First-principles data

At the SevenNet-0 (machine-learned potential) level, CaNi4PbSi2 in P-6m2, hexagonal shows an elastic constant C44 of 20.87 GPa, a Poisson's ratio (Hill average) of 0.337, a longitudinal speed of sound in a polycrystal of 4.113 km/s, a transverse speed of sound in a polycrystal of 2.040 km/s and an elastic Debye temperature of 268.4 K.

According to PBEsol, Ge5Sn in P2/m, monoclinic (+2.4% equibiaxial strain in (001)) has a volume of 26 Å³ per atom.

According to PBE, Al6PN5 in P31m, trigonal (remark: doubtful) has a hole mass (harmonic mean over directions) of 0.805 m_e.

At the PBE+D3(BJ) level, TaReS2Se2 in P3m1, trigonal shows a density of 8.567 g/cm³, a mean distance to the nearest neighbour of 2.468 Å, a lattice constant a of 3.319 Å, a lattice constant c of 23.95 Å and a mean distance from the Re site to its 6 nearest neighbours of 2.459 Å.

According to HSE06, In2Ga2Se3Te in P3m1 has a computed smallest direct gap of 0.599 eV.

According to MACE-MPA-0+D3(BJ) (machine-learned potential), cubic PbTiO3 in Pm-3m (started as Pmmm) has an energy relative to the P4mm structure of 17.92 meV/atom.

At the rev-vdW-DF2 level, Tl2Ga2Se3Te in P3m1 shows an energy of formation of -0.3 eV per atom.

At the PBEsol level, BiSbSTe2 in Pm shows a volume of 31 Å³ per atom.

At the PBE level, AlTaO4 in P-4m2, tetragonal (keeping the ScTaO4 lattice) shows a mean distance to the nearest neighbour of 1.954 Å and a mean distance from the Al site to its 4 nearest neighbours of 1.961 Å.

At the GFN1-xTB (tight binding) level, TiS2 in P-3m1 (remark: doubtful: it relaxed to a cell whose proportions differ from the given one's by over 8%; without LO-TO splitting) shows a top optical phonon of 312 cm⁻¹.

According to LDA, GaSbP2 in P-4m2, tetragonal (keeping the GaAlP2 lattice) has a density of states within about 0.2 eV of the Fermi level of 0.587 states/eV per atom.

At the PBE level, GaY2N3 in P3m1, trigonal shows a lowest optical phonon at the zone centre (negative if imaginary) of 53.37 cm⁻¹.

At the r2SCAN level, ZrSSe in P3m1, trigonal shows a computed band gap of 0.7 eV. Experimentally, ZrSSe (alloy, P-3m1) has a band gap of 1.32 eV (optical absorption).

According to PBE+D3, MgSiN2 in R3m, rhombohedral has a volume of 11 Å³ per atom.

According to SevenNet-0 (machine-learned potential), Pb2HfTiO6 in P4mm, tetragonal has a shear modulus (Hill average) of 42.98 GPa, a Young's modulus (Hill average) of 112.7 GPa, an energy relative to the P4/mmm structure of -39.76 meV/atom, a Poisson's ratio (Hill average) of 0.311, a longitudinal speed of sound in a polycrystal of 4.220 km/s and a transverse speed of sound in a polycrystal of 2.209 km/s.

According to HSE06@PBE, Ta3NbO10 in Amm2, orthorhombic (-3.6% equibiaxial strain in (001)) has a computed band gap of 4.9 eV.